DFT results

At the GGA-PBEsol level, rhombohedral ordered Hg<sub>0.125</sub>Cd<sub>0.375</sub>Zn<sub>0.5</sub>Te in R3m, rhombohedral (+3.6% [0001]/[1-100] shear strain) shows a calculated lowest direct bandgap of 0.448 eV. At the HSE level, orthorhombic CsCa<sub>2</sub>BiO<sub>5</sub> in Immm, orthorhombic (remark: doubtful: two programs disagree under PBEsol) shows a calculated lowest direct bandgap of 3.024 eV and a directional harmonic mean hole mass ⟨1/m<sub>h</sub>*⟩⁻¹ of 1.738 m0. At the evGW@r2SCAN level, SrSi4O9 in P-6c2 shows a calculated lowest direct bandgap of 8.107 eV. At the optB88-vdW level, alpha-PbO2-type SnO<sub>2</sub> (-1.5% isotropic strain within the (100) plane) shows a calculated lowest direct bandgap of 1.222 eV. When SnO2 (Pbcn) is measured, the band gap is 3.74 eV (film, optical transmission).